Calculations on antiperovskite La3AlC with r2SCAN+rVV10 yield a volume of 28 Å3/atom. In the lab, PbSnO3 (Fd-3m) at ambient pressure shows a volume of 15.39 Å³/atom (diffraction). With PET-OMat-S (machine-learned potential), we obtain for cubic perovskite PbSnO3 (at 4 GPa, started as Pmmm) a volume of 14 Å3/atom. With r²SCAN, we obtain for ZrVC2 (space group C2/m) a volume of 11 Å3/atom. With PET-OMat-S (machine-learned potential), we obtain for GaGeN2 (space group P63/mmc) a volume of 12 Å3/atom.